1. rhombohedral Sn2AsTe (No. 166): MACE-MPA-0 (machine-learned potential) shear modulus (Hill average) 23.94 GPa, Young's modulus (Hill average) 61.67 GPa, elastic constant C11 78.65 GPa, elastic constant C12 27.21 GPa, elastic constant C13 38.38 GPa, elastic constant C33 70.95 GPa
2. rhombohedral Mg3Ga2O6 (No. 160): DSH calculated smallest direct gap 6.059 eV
3. tetragonal AcSBr (No. 129), -2.4% uniaxial strain along [001]: r²SCANh volume 32 Å³/atom
4. tetragonal PtNi2Al3 (No. 123): r2SCAN meta-GGA density of states within about 0.2 eV of the Fermi level 0.368 states/eV per atom
5. Be2Cd3Te5 (I-4m2): HSE06 hybrid DFT calculated band gap 2.2 eV
6. tetragonal RhAl5 (No. 140): SG4 calculated band gap 0.0 eV
7. tetragonal Ti3ReNi2 (No. 123), +1.5% uniaxial strain along [100]: DFT (PBEsol) volume 14 Å³/atom
8. rhombohedral BaSrRhGe (No. 160): HISS density of states within about 0.2 eV of the Fermi level 0.937 states/eV per atom, mean Fermi velocity 2.736 10⁵ m/s
9. tetragonal LaZr2Ga2 (No. 139): PET-OMat-S (machine-learned potential) shear modulus (Hill average) 25.52 GPa, Young's modulus (Hill average) 68.34 GPa, elastic constant C11 90.81 GPa, elastic constant C12 53.14 GPa, elastic constant C13 57.68 GPa, elastic constant C33 127.8 GPa
10. Li3Ga (Fm-3m): r²SCAN+D3(BJ)-ATM energy of formation -0.2 eV/atom
11. orthorhombic ordered Ge0.3Si0.7 (No. 44), +0.5% uniaxial strain along [010]: r2SCAN meta-GGA (remark: without LO-TO splitting) top optical phonon 501 cm-1; vs lab value: Ge0.3Si0.7 (alloy, Fd-3m): highest zone-centre phonon = 499 cm⁻¹ (film, Raman)
12. monoclinic B4N3P (No. 8), -1.5% biaxial strain in the (001) plane: LDA (VWN) calculated smallest direct gap 0.864 eV
13. rhombohedral CsTlO2 (No. 160): r2SCAN meta-GGA lowest optical phonon at the zone centre (negative if imaginary) 50.79 cm⁻¹, mean lattice thermal conductivity at 300 K 3.403 W/(m K), lattice thermal conductivity across the c axis at 300 K 3.850 W/(m K), lattice thermal conductivity along the c axis at 300 K 2.509 W/(m K), mean lattice thermal conductivity at 300 K with a single isotope of each element 3.404 W/(m K)
14. orthorhombic Sr2BiInS5 (No. 36): r2SCAN meta-GGA mean electronic relative permittivity 6.386, long-wavelength refractive index (mean over directions) 2.527
15. triclinic Cu2CdGeSe3S (No. 1): HSE06 hybrid DFT calculated band gap 1.0 eV
16. CuGa3Bi2Se2 (P-4m2): DFT (PBEsol) energy of formation -0.1 eV/atom
17. Au5Pd (R32): DFT (PBEsol) lowest optical phonon at the zone centre (negative if imaginary) 45.57 cm⁻¹
18. Al4CS2O2 (Cmc21): r²SCAN+rVV10 volume 16 Å³/atom
19. monoclinic ordered Mg0.4Zn0.4Cd0.2O (No. 8): DFT (PBEsol) energy of formation -1.8 eV/atom
20. greenockite (cadmium sulphide), -0.5% uniaxial strain along [1-100]: Stillinger-Weber (force field) energy relative to the unstrained cell 0.204 meV/atom, uniaxial stress, positive in tension -0.531 GPa
21. TaNbWMo3 (Pm): DFT (PBEsol) (remark: doubtful: it relaxed to a cell whose proportions differ from the given one's by over 8%) volume 16 Å³/atom
22. Rb4HCl3 (Cmmm), at 6 GPa: r²SCAN+D3(BJ)-ATM mean electronic relative permittivity 2.565, long-wavelength refractive index (mean over directions) 1.601
23. rhombohedral potassium nitrate (No. 155): r2SCAN meta-GGA lowest optical phonon at the zone centre (negative if imaginary) -65.79 cm⁻¹
24. tetragonal CuIn4AlTe8 (No. 111): r2SCAN meta-GGA (remark: doubtful) lattice thermal conductivity along the c axis at 300 K 2.840 W/(m K)
25. rhombohedral CdHg2Cu2Te5 (No. 160): PET-OMAD-S (machine-learned potential) (remark: without LO-TO splitting) top optical phonon 170 cm-1
26. hexagonal SrLa (No. 187), on the lattice of CaLa: DFT (PBEsol) density of states within about 0.2 eV of the Fermi level 1.648 states/eV per atom, mean Fermi velocity 2.378 10⁵ m/s, Drude plasma energy (mean over directions) 3.123 eV, Drude plasma energy (in the basal plane) 3.173 eV, Drude plasma energy (along c) 3.019 eV, resistivity times mean free path, ρλ (mean over directions) 14.09 10⁻¹⁶ Ω m²
27. tetragonal Sr2CaSbBr2Cl (No. 123): PBEsol+D3 mean electron mass 0.35 m_e
28. tetragonal BaCuSnGe2 (No. 107): DFT (PBEsol) resistivity times mean free path, ρλ (along c) 55.68 10⁻¹⁶ Ω m²
29. orthorhombic Li3Cu (No. 25): DFT (PBEsol) calculated band gap 0.0 eV
30. GeSiC2 (P-4m2), at 5 GPa: GFN1-xTB (tight binding) volume 11 Å³/atom
31. MnWPt10 (C2/m): vdW-DF-cx (remark: not the ground state; doubtful: it includes the strain energy of another functional's geometry) energy of formation -0.2 eV/atom
32. tetragonal Zr2Cd (No. 139): BLYP lowest optical phonon at the zone centre (negative if imaginary) 78.40 cm⁻¹